Simulation summary

According to r²SCAN+rVV10, the (010) surface plane of orthorhombic PdAuSn8 in C222, orthorhombic (11.5-Å-thick slab) has a calculated bandgap of 0.00 eV.

At the revPBE level, the (110) surface plane of cubic BeOs2Si in Fm-3m, cubic (8.1-Å-thick slab) (remark: doubtful: it includes the strain energy of another functional's geometry) shows a specific surface energy of 2.16 J/m².

When ScP (Fm-3m) is measured, the band gap is 1.1 eV (p to d gap). At the DFT-PBE level, rock salt scandium phosphide in Fm-3m, cubic shows a calculated bandgap of 0.00 eV.

At the PET-OMat-S+D3(BJ) (machine-learned potential) level, S substituting for Te in wurtzite MgTe in P63mc (1 in 18) shows a substitutional energy of -1.17 eV.

According to PBE+D4, Ca2GaSb in Amm2 has a calculated bandgap of 0.00 eV.

According to rev-vdW-DF2, neutral Li in an interstitial position (Li_i) in rhombohedral GeSi7 in R3m, rhombohedral (in the silicon-rich limit, using a cell of 32 atoms) (remark: doubtful: it includes the strain energy of another functional's geometry) has an energy of formation of 0.39 eV.

At the DFT-r2SCAN level, the (11-20) surface plane of CuPt-ordered InGaSb2 in R3m, rhombohedral (11.4-Å-thick slab) shows a conduction band minimum below the vacuum level of 3.99 eV.

At the DFT (LDA) level, a (001) film of ScN (about 11 Å thick) shows an E_vac − E_F of 4.02 eV.

At the DFT-PBEsol level, the (100) surface plane of monoclinic Mn2Cu3 in C2/m, monoclinic (7.3-Å-thick slab) shows an E_vac − E_F of 4.15 eV.

According to DFT-PBE, the (11-20) surface plane of hexagonal CsLiS in P6_3/mmc, hexagonal (8.5-Å-thick slab) (remark: doubtful: it includes the strain energy of another functional's geometry) has a specific surface energy of 0.26 J/m².

According to DFT-PBEsol, a 2D slab of CoICl has a net spin moment of 0.55 μ_B/atom.

At the DFT-HSE06 level, tetragonal Mg8SnSi2Ge in I4/mmm, tetragonal shows a calculated bandgap of 0.39 eV.

At the DFT-PBE level, Zn replacing In (ZnIn) in rhombohedral YInAlGaO6 in R3, rhombohedral (1-in-4 replacement) shows a total spin moment per cell of 1 μB and a largest local magnetic moment (spin contribution) of 0.136 μB.

At the DFT-PBE level, orthorhombic Ba3Zr2SnO9 in Cmmm, orthorhombic shows an E_f of -2.93 eV per atom.

At the PET-OMAD-S (machine-learned potential) level, hexagonal Na8Mg3InPb4 in P-6m2, hexagonal shows a Voigt–Reuss–Hill shear modulus of 13.17 GPa, a Hill-averaged Young's modulus of 32.53 GPa, a frequency of the highest optical mode at Γ in the computed cell of 206.0 cm^-1, a Voigt-Reuss-Hill Poisson ratio ν_VRH of 0.235, a v_L (polycrystal) of 2.965 km s⁻¹ and an isotropic aggregate V_S of 1.746 km s⁻¹.

At the DFT-PBE level, HfSnGe2Si2N8 in Pm (remark: doubtful) shows an orientationally averaged effective hole mass (harmonic average) of 1.673 m_e.

At the PET-MAD-S 1.6 (machine-learned potential) level, cubic Nb3W in Fm-3m, cubic shows an atomic volume of 17.6 Å³/atom.

In the lab, SiO2 (amorphous) shows an electron affinity of 0.9 eV (300 K, approximate). According to DFT-PBE, the (001) surface of α-cristobalite SiO2 in P41212 (12.4 Å film) has a conduction band minimum below the vacuum level of 4.41 eV.

At the mBJ level, P substituting for Se in Tl3VSe4 in I-43m (1 in 16) shows a total spin moment per cell of 1 μB and a largest local magnetic moment (spin contribution) of 0.236 μB.

At the DFT-PBEsol level, the (010) surface plane of orthorhombic platinum silicide in Pnma, orthorhombic (9.0-Å-thick slab) shows a specific surface energy of 1.70 J/m².

At the DFT-PBE level, triclinic W2Mo2S7Te in P1, triclinic shows a calculated largest eigenvalue gap in the neighborhood of the Fermi level of 0.820 eV and a calculated occupied-unoccupied gap of 0.820 eV.

At the CHGNet 0.3.0 (machine-learned potential) level, rhombohedral Li2TaNbO6 in R3, rhombohedral shows a bulk modulus of 72 GPa.

At the HSE06@PBE level, the (11-20) surface of CaPbS2 in R-3m (8.1 Å film) shows an ionization potential of 4.84 eV.

In the lab, the (10-10) surface of GaN (P63mc) shows an electron affinity of 4.06 eV ((10-10) face, scanning tunnelling spectroscopy in vacuum). At the DFT (LDA) level, the (10-10) surface plane of wurtzite gallium(III) nitride in P6_3mc, hexagonal (11.2-Å-thick slab) shows a conduction band minimum below the vacuum level of 4.51 eV.